Within r2SCAN meta-GGA, HfZr2Nb2N5 in R3m (-1% uniaxial strain along [0001]) is found to have a mean transverse strain of 0.353 %.
TiReS3Se in P3m1 (under biaxial strain of -3% in the (0001) plane) was studied in PBE+D3(BJ), where its strain normal to the (0001) plane equals 1.037 %.
zinc-blende BP in F-43m (+0.75% biaxial strain in the (001) plane) was studied in r2SCAN+D3(BJ)-ATM, where its energy relative to the unstrained cell equals 1.648 meV/atom and its mean in-plane stress, positive in tension equals 3.003 GPa.
CuPbVF7 in C2 was studied in PBE+U, where its energy of formation equals -2.62 eV/atom.
MoSnS3Se in P3m1 was studied in r2SCAN+rVV10 (remark: doubtful), where its density of states within about 0.2 eV of the Fermi level equals 0.202 states/eV per atom.
WMo2N3 in P-3m1 was studied in DFT (PBE), where its volume equals 10.2 Å³/atom.
Within HSE06@PBE, MgSeO4 in Cmcm (+3% biaxial strain in the (001) plane) is found to have a calculated smallest direct gap of 4.832 eV.
SnGe3O8 in C2 was studied in DFT (PBEsol), where its density equals 4.227 g/cm³, its mean distance to the nearest neighbour equals 1.774 Å, its lattice constant a equals 6.955 Å, its lattice constant b equals 6.964 Å, its lattice constant c equals 7.537 Å and its β of the conventional cell equals 90.14 °.
Within DFT (PBEsol), Ti4ZnPbC2 in P-6m2 (remark: doubtful: it includes the strain energy of another functional's geometry) is found to have an energy of formation of -0.62 eV/atom.
MnP-type FeAs in Pnma (-0.75% biaxial strain in the (100) plane) was studied in DFT (PBE), where its calculated band gap equals 0.00 eV. As measured, unstrained FeAs (Pnma) has a band gap of 0 eV (metallic, no gap).
HgZn3Se2Te2 in Pmm2 (-1% biaxial strain in the (001) plane) was studied in r2SCAN meta-GGA, where its lattice constant a equals 4.192 Å, its lattice constant b equals 4.211 Å, its lattice constant c equals 12.22 Å, its density equals 6.235 g/cm³, its mean distance to the nearest neighbour equals 2.546 Å and its shortest distance from Hg to its first shell of neighbours equals 2.678 Å.
NiAgCu2 in R3m (-2% axial strain in the [0001] direction) was studied in DFT (PBE), where its lattice constant a equals 2.691 Å, its lattice constant c equals 25.14 Å, its density equals 9.281 g/cm³, its mean distance to the nearest neighbour equals 2.544 Å, its shortest distance from Ag to its first shell of neighbours equals 2.691 Å and its longest distance from Ag to its first shell of neighbours equals 2.734 Å.